DFT results

GaNiFe₂ inverse Heusler alloy / r2SCAN meta-GGA / magnetisation: 1.32 T / spin polarisation at Fermi level: -11 % [experiment: saturation moment per atom = 1.222 μB (inverse Heusler, Hg2CuTi type, SQUID magnetometry)]
Mn3Fe2W(PO4)6 [P1] / r2SCAN+U / magnetisation: 0.34 T
triclinic Sn₂FeBaF₈ [P1̄] / r2SCAN+U / magnetisation: 0.24 T
rhombohedral AlFe₂La [R3m] / r2SCAN meta-GGA / magnetisation: 0.58 T / spin polarisation at Fermi level: 23 %
cubic SnNi₆Sc₁₂ [Im3̄] / r2SCAN meta-GGA / magnetisation: 0.046 T / spin polarisation at Fermi level: -32 %
monoclinic Ti₅NaSe₈ [C2/m] / r2SCAN meta-GGA / magnetisation: 0.15 T / spin polarisation at Fermi level: 36 %
Co7Ni [Fm-3m] / r2SCAN meta-GGA / magnetisation: 1.86 T / spin polarisation at Fermi level: -68 %
cubic NiFe₄Ta [F4̄3m] / r2SCAN meta-GGA / magnetisation: 1.40 T / spin polarisation at Fermi level: 0.0 %
hexagonal In₂ZnLa₆ [P6̄2m] / r2SCAN meta-GGA / magnetisation: 0.015 T / spin polarisation at Fermi level: -1 %
monoclinic U₂AgTl₃Te₆ [C2/m] / r2SCAN+rVV10 / magnetisation: 0.12 T / spin polarisation at Fermi level: 99 %
Co3Ni7 [Amm2] / r2SCAN meta-GGA / magnetisation: 1.19 T / spin polarisation at Fermi level: -69 %
monoclinic V₂PaRb₃Te₆ [C2/m] / r2SCAN+rVV10 / magnetisation: 0.18 T
orthorhombic NiSc₄C₂ [Cmcm] / r2SCAN meta-GGA / magnetisation: 0.17 T / spin polarisation at Fermi level: 61 %
orthorhombic RuCo₂Sc₆ [Immm] / r2SCAN meta-GGA / magnetisation: 0.008 T / spin polarisation at Fermi level: -18 %
GdFe6Ga6 [Immm] / r2SCAN meta-GGA / magnetisation: 0.38 T / spin polarisation at Fermi level: 45 % [experiment: Gd0.076923Fe0.461538Ga0.461538 (alloy, Immm): saturation moment per atom = 0.34 μB (5 K, SQUID)]
monoclinic SnNp₂Cl₈ [C2/m] / r2SCAN+rVV10 / magnetisation: 0.32 T
rhombohedral NpCoMg₂O₆ [R3] / r2SCAN+U / magnetisation: 0.41 T
monoclinic UTlCs₂Cl₈ [P2/m] / r2SCAN+U / magnetisation: 0.025 T
triclinic NpMoO₆H₂ [P1̄] / r2SCAN+U / magnetisation: 0.31 T
rhombohedral NiCo₃As₁₂ [R3̄] / r2SCAN meta-GGA / magnetisation: 0.026 T / spin polarisation at Fermi level: 21 %
YCoRuGa2 [I-4m2] / r2SCAN meta-GGA / magnetisation: 0.009 T / spin polarisation at Fermi level: -34 %
La14YMg [Amm2] / r2SCAN meta-GGA / magnetisation: 0.009 T / spin polarisation at Fermi level: 2 %
tetragonal Ni₃Co [P4/nmm] / r2SCAN meta-GGA / magnetisation: 1.10 T / spin polarisation at Fermi level: -73 % [experiment: Co0.25Ni0.75 (alloy, fcc, Fm-3m): saturation moment per atom = 0.876 μB (298 K)]
cubic RuAmBa₂O₆ [Fm3̄m] / r2SCAN meta-GGA / magnetisation: 0.23 T / spin polarisation at Fermi level: 100 %
orthorhombic AlNiNb [Amm2] / r2SCAN meta-GGA / magnetisation: 0.18 T / spin polarisation at Fermi level: 0.0 %
cubic InYb₃C [Pm3̄m] / r2SCAN meta-GGA / magnetisation: 0.21 T / spin polarisation at Fermi level: -74 %
monoclinic Ag₂Pd₈Fe [C2/m] / r2SCAN meta-GGA / magnetisation: 0.39 T / spin polarisation at Fermi level: -58 %
monoclinic Np₂RhRb₂S₆ [C2/m] / r2SCAN+rVV10 / magnetisation: 0.27 T
orthorhombic EuLa₂H₈ [Immm] / r2SCAN meta-GGA / magnetisation: 0.62 T / spin polarisation at Fermi level: 97 %
AcAlNpO6 [P312] / r2SCAN meta-GGA / magnetisation: 0.089 T
monoclinic MoAg₃Cl₇ [Cm] / r2SCAN+U+rVV10 / magnetisation: 0.084 T
tetragonal Cu₃Zr₅ [P4/mmm] / r2SCAN meta-GGA / magnetisation: 0.061 T / spin polarisation at Fermi level: -20 %